DFT results

r2SCAN+rVV10 gives BeNa₂S₂ [Ibam, orthorhombic] a K0 of 43 GPa. r²SCAN gives Ti₂NaGe₂NOF₁₈ [P1, triclinic] a heat of formation of -2.8 eV per atom. r2SCAN+rVV10 gives La2S3 [P-4m2] a heat of formation of -2.5 eV per atom. In the lab, La2.667S4 (alloy, I-43d) shows a formation enthalpy of -1613 kJ/mol. r²SCAN gives RuAuLaO₄ [P2/c, monoclinic] a heat of formation of -1.7 eV per atom.